Computed values

Formula & Symmetry & Case & Method & V/N [Å3/atom] & expt. \\
\hline
LaCrGe$_3$ & P6$_3$/mmc & -1.5% biaxial strain in the (10-10) plane & DFT (PBEsol) & 18 & unstrained LaCrGe3 (P63/mmc): volume = 19.20 Å³/atom (295 K, diffraction) \\
Na$_2$TaNbO$_6$ & R3 & -0.75% biaxial strain in the (0001) plane & DFT (PBE) & 13 & - \\
Ag2HfWS6 & R3 & - & DFT (PBE) & 21 & - \\
Nowotny–Juza LiZnP & - & +1% uniaxial strain along [001] & DFT-LDA & 15 & unstrained LiZnP (F-43m): volume = 16.08 Å³/atom (diffraction) \\
YNi2B2C & I4/mmm & - & MS2 & 11 & - \\
NaNbO3 & R3c & - & DFT-LDA & 11 & volume = 11.93 Å³/atom (84 K, diffraction) \\
BiSbSeTe$_2$ & Cm & - & MACE-MPA-0+D3(BJ) (machine-learned potential) & 31 & - \\
rhombohedral Ni$_3$S$_2$ & - & - & DFT-LDA & 12 & volume = 13.50 Å³/atom (diffraction) \\
In6N5P & Cm & - & PET-MAD-S 1.6 (machine-learned potential) & 17 & - \\
Co4AgPdSn2 & R3m & - & DFT (PBEsol) & 14 & - \\
GeSi$_3$ & P3m1 & -1.6% uniaxial strain along [0001] & Tersoff (force field) & 20 & - \\
ZrWO$_5$ & I4mm & at 10 GPa & MACE-MPA-0 (machine-learned potential) & 18 & - \\
TiIr$_3$O$_8$ & C2/m & +3.6% uniaxial strain along [010] & DFT (PBEsol) & 11 & - \\
Mg$_2$SSe & P-4m2 & +0.8% uniaxial strain along [001] & DFT (PBEsol) & 24 & - \\
Pb$_2$TaSnO$_6$ & P4/mmm & - & MACE-MPA-0 (machine-learned potential) & 14 & - \\
MnP-type NiSi & Pnma & - & DFT (PBE) & 12 & volume = 12.09 Å³/atom (diffraction) \\
C5Si3 & P3m1 & at 2 GPa & GFN1-xTB (tight binding) & 10 & - \\
MgSnN$_2$ & P3m1 & - & DFT (PBE) & 14 & - \\
LiCu$_3$ & I4/mmm & - & PET-MAD-S 1.6 (machine-learned potential) & 12 & - \\
BaK$_2$S$_2$ & P-3m1 & -0.5% uniaxial strain along [11-20] & PET-OMAD-S+D3(BJ) (machine-learned potential) & 30 & - \\
In$_6$PAs$_4$Sb & R3 & -1% uniaxial strain along [1-100] & MACE-MPA-0 (machine-learned potential) & 30 & - \\
Ge$_3$SiO$_8$ & R-3 & +0.8% uniaxial strain along [1-100] & rigid-ion Morse (force field) & 9 & - \\
NaLi$_2$Sc$_3$N$_3$Cl$_3$ & Cm & -1.2% biaxial strain in the (010) plane & DFT (PBEsol) & 14 & - \\
Ti$_2$MoPt & Fm-3m & - & PET-OMAD-S (machine-learned potential) & 15 & - \\
Ta8C5 & R-3m & - & revPBE & 13 & - \\
CdMgSSe & P3m1 & +1.5% uniaxial strain along [1-100] & CHGNet 0.3.0 (machine-learned potential) & 27 & - \\
CuZr & Cm & - & PET-OMAD-S (machine-learned potential) & 17 & - \\
SrHg & Pm-3m & - & r2SCAN meta-GGA & 31 & volume = 30.16 Å³/atom (diffraction) \\
Zr$_3$GeO$_8$ & C2/m & - & MACE-MPA-0+D3(BJ) (machine-learned potential) & 12 & Zr3GeO8 (I-42m): volume = 10.91 Å³/atom (diffraction) \\
Ga$_5$AlSb$_6$ & P3m1 & - & SevenNet-l3i5 (machine-learned potential) & 30 & - \\
γ-Ge3N4 & Fd-3m & +0.75% biaxial strain in the (001) plane & r2SCAN meta-GGA & 10 & - \\
Ag3Cu3Sn2 & Pmm2 & -0.5% biaxial strain in the (001) plane & DFT (PBEsol) & 16 & - \\